Simulation summary

LDA gives cubic LaAlO3 (Pm-3m) a volume of 10.5 A^3/atom. Measurements on it find a volume of 11.11 Å³/atom (diffraction).